trigonal Mo₃Si₅C₈ (P3m1, #156) (+1.5% (0001) biaxial strain) was studied in DFT-r2SCAN, where its volume per atom equals 11.6 A^3/atom.
rhombohedral LaErPAs (R3m, #160) (+1% [0001] uniaxial strain) was studied in DFT-PBE, where its volume per atom equals 26.2 A^3/atom.
Within DFT-PBEsol, orthorhombic CrPbO₄ (Cmmm, #65) (-1% (001) biaxial strain) is found to have a volume per atom of 11.6 A^3/atom. Measurements on unstrained CrPbO4 (P21/c) find a volume of 14.62 Å³/atom (diffraction).
orthorhombic CoAuSn₈ (C222, #21) was studied in DFT-PBEsol, where its volume per atom equals 23.2 A^3/atom.
rhombohedral Sn₃Si (R3m, #160) was studied in DFT (LDA), where its volume per atom equals 29.3 A^3/atom.
Within DFT-PBEsol, tetragonal NiCoIrAl₃ (P4mm, #99) is found to have a volume per atom of 12.2 A^3/atom.
Within DFT (LDA), tetragonal Sr₆PbSnO₂ (P4/mmm, #123) (+2% [100] uniaxial strain) is found to have a volume per atom of 26.0 A^3/atom.
tetragonal Cs₂PbSnI₆ (P4/m, #83) was studied in DFT (LDA), where its volume per atom equals 44.1 A^3/atom.
Within MACE-MPA-0+D3(BJ) (machine-learned potential), NaMnAs (P4/nmm) (-2.4% biaxial strain in the (110) plane) (remark: doubtful: it relaxed to a cell whose proportions differ from the given one's by over 8%) is found to have a volume per atom of 17.0 A^3/atom. When unstrained NaMnAs (P4/nmm) is measured, the volume is 20.87 Å³/atom (diffraction).
Mo2C (Pbcn) was studied in DFT-PBE, where its volume per atom equals 12.5 A^3/atom.
Within DFT-PBE, SrAg4PbO4 (C2) (-1.5% biaxial strain in the (010) plane) is found to have a volume per atom of 19.0 A^3/atom.
Within MACE-MPA-0 (machine-learned potential), Al4O5 (Cmcm) (at 10 GPa) is found to have a volume per atom of 9.9 A^3/atom.
Within DFT-PBEsol, tetragonal RuNbO₄ (I4̄m2, #119) is found to have a volume per atom of 11.7 A^3/atom.
Within DFT-PBE, CaCdHg6S8 (P-42m) is found to have a volume per atom of 27.4 A^3/atom.
Within MACE-MPA-0 (machine-learned potential), monoclinic InScAl₄N₆ (Cm, #8) is found to have a volume per atom of 12.1 A^3/atom.
Ga3AlN4 (P3m1) (+1% biaxial strain in the (10-10) plane) was studied in DFT-PBEsol, where its volume per atom equals 11.3 A^3/atom.
monoclinic LuInO₂Se (P2/m, #10) (pressure: 10 GPa) was studied in DFT-PBE, where its volume per atom equals 16.9 A^3/atom.
tetragonal In₃GaTe₄ (I422, #97) (-2.4% [001] uniaxial strain) was studied in DFT-PBEsol, where its volume per atom equals 29.2 A^3/atom.
Within SevenNet-l3i5 (machine-learned potential), cubic MnPtNi₆ (Fm3̄m, #225) is found to have a volume per atom of 11.6 A^3/atom.
trigonal GaAl₂P₃ (P3m1, #156) was studied in PBEsol+D3(BJ), where its volume per atom equals 20.1 A^3/atom.
PbGe2SiTe5 (P3m1) was studied in rev-vdW-DF2, where its volume per atom equals 28.6 A^3/atom.
PbSnO3 (P4mm) was studied in DFT (LDA), where its volume per atom equals 13.3 A^3/atom. Experiment gives PbSnO3 (Fd-3m) a volume of 15.39 Å³/atom (diffraction).
orthorhombic MoFeNi₂ (Pmmm, #47) (+2% (001) biaxial strain) was studied in MACE-MPA-0 (machine-learned potential), where its volume per atom equals 12.6 A^3/atom.
Within SevenNet-l3i5 (machine-learned potential), MgCd3Zn2O6 (Cm) is found to have a volume per atom of 14.5 A^3/atom.
Within r2SCAN+D3(BJ), rhombohedral AsI₃ (arsenic triiodide) (R3̄, #148) is found to have a volume per atom of 38.6 A^3/atom. In the lab, it shows a volume of 40.19 Å³/atom (diffraction).
cubic Cr₃Si (trichromium silicide) (Fm3̄m, #225) was studied in MS2 (remark: doubtful), where its volume per atom equals 11.6 A^3/atom. In the lab, Cr3Si (Pm-3n) shows a volume of 11.81 Å³/atom (diffraction).
AgIn2Sn2 (I4mm) (-1.5% biaxial strain in the (001) plane) was studied in DFT-r2SCAN (remark: doubtful: this method may have relaxed the cell to another structure than the given one), where its volume per atom equals 24.6 A^3/atom.
L12 MnPt₃ (Pm3̄m, #221) was studied in DFT-PBE, where its volume per atom equals 15.2 A^3/atom. In the lab, it shows a volume of 14.83 Å³/atom (diffraction).
tetragonal Li₂MgNb₂O₇ (I4/mmm, #139) was studied in r2SCAN+rVV10, where its volume per atom equals 11.4 A^3/atom.
B11 TiCu (+1.5% [110] uniaxial strain) was studied in DFT-r2SCAN, where its volume per atom equals 14.2 A^3/atom. In experiments on unstrained TiCu (P4/nmm), the volume is 14.22 Å³/atom (diffraction).
rhombohedral LiBiTi₂O₆ (R3, #146) (-1.5% (0001) biaxial strain) was studied in DFT-PBEsol, where its volume per atom equals 11.1 A^3/atom.
Within MACE-MPA-0 (machine-learned potential), monoclinic CdMg₂ZnO₄ (Pm, #6) is found to have a volume per atom of 13.3 A^3/atom.